Simulation summary

LDA predicts that K₂AgBr₃ (potassium silver bromide) (P3̄m1, No. 164) has an elastic constant C13 of 25.20 GPa, an elastic constant C33 of 36.19 GPa, an elastic constant C44 of 19.29 GPa, a Poisson's ratio from the Hill-averaged bulk and shear moduli of 0.348, a longitudinal sound velocity v_l (polycrystalline) of 3.246 km/s and a transverse wave speed c_T in a polycrystalline solid of 1.566 km/s. GGA-PBE predicts that InAlN2 (P3m1) (at 6 GPa) (remark: without LO-TO splitting) has an ω_max(Γ) of 727 cm^-1. r²SCAN predicts that PbAl₂HfO₆ (lead aluminum hafnium oxide) (R32, No. 155) has an effective mass of electrons of 0.92 m_0. PET-OMat-S (machine-learned potential) gives ordered ZnS₀.₅Te₀.₅ (P4̄m2, No. 115) an atomic volume of 25 Å^3/atom. GGA-PBE gives the Co-Pd-Pt-Cu compound Co₂PdPtCu₄ (P4mm, No. 99) (+1.5% (001) biaxial strain) a lattice parameter a of 2.723 Å, a c-axis lattice parameter of 13.81 Å, a crystallographic density D_x of 10.92 g/cc, a mean nearest-neighbour (NN) spacing of 2.549 Å, a shortest bond length from Pt to its first coordination sphere of 2.603 Å and a maximum distance from Pt to its first-shell neighbors of 2.723 Å. optB88-vdW predicts that ordered Mg₀.₇₅Zn₀.₂₅Se (P4/mmm, No. 123) has a lowest Γ-point phonon frequency excluding acoustic modes (imaginary reported as negative) of -79.12 cm^-1. As measured, unstrained Ca2SiO4 (Pnma) has a volume of 13.72 Å³/atom (diffraction). rigid-ion Morse (force field) gives γ-calcium orthosilicate (Pnma, No. 62) (-1.2% (010) biaxial strain) an atomic volume of 14 Å^3/atom. GFN1-xTB (tight binding) predicts that ordered Sn₀.₀₆₂₅Ge₀.₅₆₂₅Si₀.₃₇₅ (P3m1, No. 156) (+1.2% (0001) biaxial strain) (remark: doubtful: so small a gap may close between the k-points) has a calculated band gap of 0.0 eV. GGA-PBE predicts that rorisite (CaFCl) (P4/nmm, No. 129) has a bulk modulus B of 46 GPa. GGA-PBE gives a 2D sheet of MoSTe (remark: doubtful) an EA of 4.9 eV. HSE03 predicts that Sr₂ZrTiO₆ (strontium zirconium titanium oxide) (I4/m, No. 87) has a calculated band gap of 4.0 eV. PET-OMat-S (machine-learned potential) predicts that Hf2Zr5N7 (C2/m) (+1.2% biaxial strain in the (010) plane) has an atomic volume of 12 Å^3/atom. PBE+D4 predicts that CuSbOSe (R3m, No. 160) (pressurized to 8 GPa) has an atomic volume of 17 Å^3/atom. PET-OMat-S+D3(BJ) (machine-learned potential) predicts that InBAl₂Sb₄ (Pm, No. 6) has an atomic volume of 27 Å^3/atom. vdW-DF-cx predicts that In3GaN4 (P63mc) (remark: doubtful: the gap is so narrow that the bands may be crossed or inverted) has a calculated smallest valence-to-conduction band gap at the same k-point of 0.118 eV. GGA-PBE gives TaSi₅C₆ (R3, No. 146) a crystallographic density D_x of 4.918 g/cc, a mean nearest-neighbour (NN) spacing of 1.903 Å, a lattice parameter a of 5.519 Å, a c-axis lattice parameter of 15.11 Å and a ⟨d_NN⟩ (Ta site, 4-fold coordination) of 2.100 Å. LDA predicts that KBiF₄ (potassium bismuth fluoride) (R3̄m, No. 166) (remark: without LO-TO splitting) has an ω_max(Γ) of 436 cm^-1. r²SCAN predicts that CdMgV₂O₇ (cadmium magnesium vanadium oxide) (C2, No. 5) has a calculated smallest valence-to-conduction band gap at the same k-point of 3.240 eV. HSE06@PBE gives Ag₃BiS₃ (silver bismuth sulfide) (R3c, No. 161) a calculated smallest valence-to-conduction band gap at the same k-point of 2.221 eV. GGA-PBEsol gives Sr₂SnTiO₆ (strontium tin titanium oxide) (P4/mmm, No. 123) an E_form of -2.8 eV atom⁻¹. GGA-PBE gives BeCd₂SSe₂ (I4̄m2, No. 119) a hole eff. mass (directional harmonic avg.) of 0.290 m_0, a Voigt–Reuss–Hill shear modulus of 22.79 GPa, a Hill-averaged Young's modulus of 60.19 GPa, an elastic constant C11 of 88.45 GPa and an elastic constant C12 of 27.45 GPa. GGA-PBEsol gives the Os-Fe-Sn compound Os₂FeSn (Fm3̄m, No. 225) a magnetization M of 1.0 μ_B/atom. GGA-PBEsol gives BiAgOTe (P4/nmm, No. 129) an atomic volume of 21 Å^3/atom. PBE+D3(BJ) gives CdSnO₂ (cadmium tin oxide) (P4mm, No. 99) a lattice parameter a of 3.935 Å, a c-axis lattice parameter of 4.349 Å, a crystallographic density D_x of 6.487 g/cc, a mean nearest-neighbour (NN) spacing of 2.207 Å, a shortest bond length from O to its first coordination sphere of 2.199 Å and a maximum distance from O to its first-shell neighbors of 2.231 Å. GGA-PBE predicts that SrBaOSe (P4/mmm, No. 123) has an E_form of -2.0 eV atom⁻¹. PET-OMAD-S (machine-learned potential) predicts that Y₃CF₅ (P6̄2m, No. 189) (pressurized to 2 GPa) has an atomic volume of 14 Å^3/atom. Experiment gives MoSe2 (P63/mmc) a smallest direct gap of 1.47 eV (single crystal, optical absorption). HSE06 gives 3R-molybdenum(IV) selenide a calculated smallest valence-to-conduction band gap at the same k-point of 1.908 eV. GGA-PBEsol predicts that K₂Sb₂TiS₆ (P3̄, No. 147) has a lowest Γ-point phonon frequency excluding acoustic modes (imaginary reported as negative) of 67.05 cm^-1. GFN1-xTB (tight binding) gives Co₃NiSi₈ (cobalt nickel silicide) (Pm3̄m, No. 221) an atomic volume of 14 Å^3/atom. r²SCAN gives TiGe (P63/mmc) an atomic volume of 18 Å^3/atom. GGA-PBE gives ordered Zr₀.₅Ti₀.₅O₂ (I4̄m2, No. 119) (+4.5% (001) biaxial strain, out-of-plane dimension fixed) a strain energy per atom of 59.79 meV/atom and an average in-plane stress (σ_xx + σ_yy)/2 (tensile > 0) of 14.71 GPa. PBE0 predicts that LaYCr2O6 (R3) (at 7.5 GPa) has a calculated band gap of 5.2 eV.